DFT results

OFR2 run on intermetallic CrRh3 [#221] finished: density of states within about 0.4 eV of the Fermi level = 1.062 states/eV per atom, spin polarisation near the Fermi level = 27.53 %, largest spin moment on one atom = 2.205 μB
DFT-r2SCAN run on strontium indium rhodium oxide Sr3InRhO6 [#167], point defect Sn(Rh), 1 in 4 finished: substitution energy = 0.29 eV
DFT-PBEsol run on (101)-oriented Br2Cl4K2S surface [#87], 5.7 Å film finished: electron affinity = 4.25 eV
DFT-PBEsol run on ZnMnSiO5 [P-1], Fe substituting for Mn (site 1 of 2), 1 in 4 (remark: not the ground state) finished: net spin moment of the cell = 13 μB, largest spin moment on one atom = 2.963 μB
WC run on Mo4TeSe2S5, sheet (remark: doubtful: it includes the strain energy of another functional's geometry) finished: energy of mixing from Mo2SeS3 and Mo2Te3Se as such sheets = -3.597 meV/atom
MACE-MPA-0+D3(BJ) (machine-learned potential) run on tin selenide SnSe5 [#12] finished: volume = 25.1 Å³/atom
WC run on platinum iron oxide PtFeO2 [#166], (11-20) face, 8.3 Å film finished: work function = 4.45 eV
r2SCAN+SOC run on (010)-oriented ordered Sc0.6Ga0.4N surface [#71], 8.9 Å film finished: ionization energy = 4.23 eV
HSE12s run on Tl2PtCl6 [Fm-3m], (111) surface, 16.8 Å film finished: electron affinity = 4.58 eV
OFR2 run on intermetallic NbPt5Pd2 [#139], point defect Nb(Pd)^0, 32-atom cell, from the pure elements (remark: doubtful: it includes the strain energy of another functional's geometry) finished: formation energy = -2.06 eV
DFT-r2SCAN run on RuPtNi2Al4 [P4mm], (110) surface, 8.5 Å film finished: surface energy = 1.69 J/m2
PET-OMAD-S (machine-learned potential) run on tantalum niobium titanium carbide Ta4Nb2TiC7 [#8], point defect Ta(Nb)^0 (site 2 of 2), 42-atom cell, from the pure elements finished: formation energy = -0.15 eV
DFT-HSE06 run on RbVO3 [Pbcm], (010) surface, 17.0 Å film finished: calculated band gap = 4.40 eV; vs measured: bulk RbVO3 (Pbcm): band gap = 3.1 eV (powder, 295 K, diffuse reflectance)
r2SCAN+SOC run on C4Hf5N2Ta [#164], point defect V(N)^0, 36-atom cell, from the pure elements (remark: doubtful: it includes the strain energy of another functional's geometry) finished: formation energy = 3.27 eV
DFT (LDA) run on ordered Fe3Ga0.5Al0.5 [#123] finished: density of states within about 0.4 eV of the Fermi level = 0.858 states/eV per atom, spin polarisation near the Fermi level = -21.75 %, largest spin moment on one atom = 2.258 μB
PET-MAD-S 1.6 (machine-learned potential) run on Pd20Te7 [R-3], Al substituting for Pd (site 1 of 4), 1 in 20 finished: substitution energy = -0.81 eV
DFT-PBEsol run on cobalt arsenide Co2As [#189], point defect Si(As) (site 1 of 2), 1 in 9 finished: substitution energy = -0.87 eV
SevenNet-0 (machine-learned potential) run on intermetallic Ta5Pd [#2] finished: shear modulus (Hill average) = 21.66 GPa, Young's modulus (Hill average) = 62.72 GPa, Poisson's ratio (Hill average) = 0.448, longitudinal speed of sound in a polycrystal = 3.823 km/s, transverse speed of sound in a polycrystal = 1.177 km/s, elastic Debye temperature = 152.6 K
PBE0 run on monoclinic As2Zn finished: calculated widest gap near the Fermi level = 1.621 eV, calculated gap between filled and empty levels = 1.621 eV; vs measured: band gap = 1.05 eV (monoclinic, exciton optical spectroscopy)
BLYP run on (001)-oriented intermetallic AuCu3Al2 surface [#141], 11.5 Å film (remark: doubtful: it includes the strain energy of another functional's geometry) finished: surface energy = 1.20 J/m2
DFT-PBEsol run on Sb2Se3 [#11], point defect As(Se) (site 3 of 3), 1 in 24 (remark: doubtful: it relaxed to a cell whose proportions differ from the given one's by over 8%) finished: substitution energy = 0.94 eV
PET-OMat-S+D3(BJ) (machine-learned potential) run on langasite-type Ba3Ga3NbO14Si2, point defect Sb(Si), 1 in 4 finished: substitution energy = 6.22 eV
DFT-PBEsol run on intermetallic Co3Ni5 [#25], point defect V(Co)^0 (site 1 of 3), 32-atom cell finished: density of states within about 0.4 eV of the Fermi level = 1.245 states/eV per atom, spin polarisation near the Fermi level = -64.34 %, largest spin moment on one atom = 1.779 μB
r2SCAN+rVV10 run on BiSb3Sn2Te8 [#160] finished: formation energy = -0.20 eV/atom
DFT (LDA) run on tungsten molybdenum nitride W2MoN3 [#1], point defect V(W)^0 (site 3 of 3), 36-atom cell finished: density of states within about 0.4 eV of the Fermi level = 0.455 states/eV per atom
DFT-r2SCAN run on intermetallic SrAg2GaSn [#107], point defect Zn(Ag), 1 in 10 finished: substitution energy = -0.15 eV
DFT-HSE06 run on intermetallic Ca2In3 [#43], point defect Pb(In) (site 1 of 2), 1 in 18 finished: density of states within about 0.4 eV of the Fermi level = 0.349 states/eV per atom
DFT-r2SCAN run on LiNbO3-type O3TiZn [#161], point defect Si(Zn), 1 in 8 (remark: doubtful: two programs disagree under PBEsol) finished: net spin moment of the cell = 2 μB, largest spin moment on one atom = 0.291 μB
MVS run on lanthanum iridium germanide LaIr4Ge6 [#121] finished: calculated band gap = 0.00 eV
DFT (LDA) run on intermetallic MgNi2Ga, thin (110)-oriented layer, about 8 Å thick, with Al for the outermost Ga (remark: doubtful) finished: density of states within about 0.2 eV of the Fermi level = 0.461 states/eV per atom
SOGGA11 run on intermetallic MnFePt2Ni12 [#123], point defect Ni(Pt)^0 (site 2 of 2), 32-atom cell finished: density of states within about 0.4 eV of the Fermi level = 1.449 states/eV per atom, net spin moment of the cell = 27.03 μB, largest spin moment on one atom = 3.115 μB
DFT-PBEsol run on BaO4Te [#14] finished: volume = 16.8 Å³/atom; vs measured: volume = 16.71 Å³/atom (295 K, diffraction)